DFT results

According to GAM, B₃N₂P (space group I4̄m2) has a Hill shear modulus of 256.3 GPa, an E_Hill of 574.6 GPa, an elastic stiffness coefficient c11 of 575.6 GPa, an elastic stiffness coefficient c12 of 38.50 GPa and an elastic stiffness coefficient c13 of 120.0 GPa.

At the PET-MAD-S 1.6 (machine-learned potential) level, AlYZn₂ (space group R3̄m) shows a Hill shear modulus of 49.01 GPa, an E_Hill of 120.9 GPa, an elastic stiffness coefficient c11 of 166.3 GPa, an elastic stiffness coefficient c12 of 39.38 GPa, an elastic stiffness coefficient c13 of 40.31 GPa and an elastic stiffness coefficient c33 of 117.1 GPa.

At the PET-MAD-S 1.6 (machine-learned potential) level, C₅GeSi₄ (space group P3m1) shows a Hill shear modulus of 170.4 GPa, an E_Hill of 399.4 GPa, an elastic stiffness coefficient c11 of 456.7 GPa, an elastic stiffness coefficient c12 of 101.8 GPa, an elastic stiffness coefficient c13 of 51.16 GPa and an elastic stiffness coefficient c33 of 504.6 GPa.

According to PET-MAD-S 1.6+D3(BJ) (machine-learned potential), Br₂Cl₄Rb₂Sn (space group I4/mmm) has a Hill shear modulus of 8.78 GPa, an E_Hill of 22.39 GPa, an elastic stiffness coefficient c11 of 28.33 GPa, an elastic stiffness coefficient c12 of 6.48 GPa, an elastic stiffness coefficient c13 of 13.83 GPa and an elastic stiffness coefficient c33 of 24.97 GPa.

According to PET-OMAD-S (machine-learned potential), HfP₄Zr₃ (space group Pm3̄m) has a Hill shear modulus of 61.34 GPa, an E_Hill of 161.0 GPa, an elastic stiffness coefficient c11 of 342.1 GPa, an elastic stiffness coefficient c12 of 43.68 GPa, an elastic stiffness coefficient c44 of 30.49 GPa and an isotropic Poisson ratio (VRH) of 0.312.

At the MACE-MPA-0 (machine-learned potential) level, Cu₂Sc₂Zn (space group Immm) shows a Hill shear modulus of 22.69 GPa, an E_Hill of 62.41 GPa, an isotropic Poisson ratio (VRH) of 0.375, a longitudinal sound speed in the polycrystalline material of 4.558 km/s, a polycrystalline shear wave velocity of 2.036 km/s and an elastic Debye temperature θD of 265.2 K.

At the GGA-PBEsol level, GaN₂Sc (space group Cmmm) shows a Hill shear modulus of 132.8 GPa, an E_Hill of 329.4 GPa, an isotropic Poisson ratio (VRH) of 0.240, a longitudinal sound speed in the polycrystalline material of 8.271 km/s and a polycrystalline shear wave velocity of 4.839 km/s.

At the PET-OMAD-S (machine-learned potential) level, HgSSe₂TeZn₃ (space group Pmm2) shows a Hill shear modulus of 22.96 GPa, an E_Hill of 60.82 GPa, a highest zone-center phonon frequency of the computed cell of 306.0 1/cm, a mixing enthalpy with respect to Pmm2 Hg₄SSe₂Te and Pmm2 Zn₄SSe₂Te of 12.87 meV atom⁻¹, an isotropic Poisson ratio (VRH) of 0.324 and a longitudinal sound speed in the polycrystalline material of 3.807 km/s.

At the PET-OMAD-S (machine-learned potential) level, PtSiTa (space group Pnma) shows a Hill shear modulus of 69.42 GPa, an E_Hill of 187.9 GPa, an isotropic Poisson ratio (VRH) of 0.354, a longitudinal sound speed in the polycrystalline material of 4.521 km/s, a polycrystalline shear wave velocity of 2.151 km/s and an elastic Debye temperature θD of 292.7 K. In experiments on it, the Debye temperature is 318 K (polycrystal, calorimetric, low-temperature specific heat).

At the GGA-PBEsol level, As₂Ga₅PSb₂ (space group Imm2) shows a Hill shear modulus of 37.85 GPa, an E_Hill of 94.59 GPa, an isotropic Poisson ratio (VRH) of 0.249, a Vickers hardness HV from an empirical formula of 5.716 GPa, a longitudinal sound speed in the polycrystalline material of 4.638 km/s and a polycrystalline shear wave velocity of 2.680 km/s.

At the PET-OMat-S (machine-learned potential) level, Co₈Cr (space group I4/mmm) shows a Hill shear modulus of 106.3 GPa, an E_Hill of 260.1 GPa, an elastic stiffness coefficient c11 of 328.4 GPa, an elastic stiffness coefficient c12 of 27.20 GPa, an elastic stiffness coefficient c13 of 115.3 GPa and an elastic stiffness coefficient c33 of 236.8 GPa.

At the r²SCAN level, chalcopyrite copper gallium selenide (under 2 GPa) shows a Hill shear modulus of 32.55 GPa, an E_Hill of 85.92 GPa, an elastic stiffness coefficient c11 of 106.0 GPa, an elastic stiffness coefficient c12 of 65.41 GPa and an elastic stiffness coefficient c13 of 66.41 GPa.

According to SOGGA, Au₄InLa (space group F4̄3m) has a Hill shear modulus of 28.93 GPa, an E_Hill of 80.52 GPa, an elastic stiffness coefficient c11 of 143.1 GPa, an elastic stiffness coefficient c12 of 114.5 GPa, an elastic stiffness coefficient c44 of 46.29 GPa and an isotropic Poisson ratio (VRH) of 0.392.

At the r²SCAN level, Sr2AuBi (space group Fm-3m) shows a Hill shear modulus of 22.02 GPa, an E_Hill of 55.52 GPa, an elastic stiffness coefficient c11 of 83.72 GPa, an elastic stiffness coefficient c12 of 16.15 GPa and an elastic stiffness coefficient c44 of 16.42 GPa.

At the GGA-PBEsol level, CaMgTe₂ (space group P4/mmm) shows a Hill shear modulus of 26.88 GPa, an E_Hill of 67.02 GPa, an elastic stiffness coefficient c11 of 78.99 GPa, an elastic stiffness coefficient c12 of 34.38 GPa and an elastic stiffness coefficient c13 of 18.94 GPa.

According to PET-OMat-S (machine-learned potential), Mn3Fe2 (space group P4/mmm) has a Hill shear modulus of 71.60 GPa, an E_Hill of 190.9 GPa, an elastic stiffness coefficient c11 of 239.3 GPa, an elastic stiffness coefficient c12 of 168.4 GPa, an elastic stiffness coefficient c13 of 169.1 GPa and an elastic stiffness coefficient c33 of 222.6 GPa.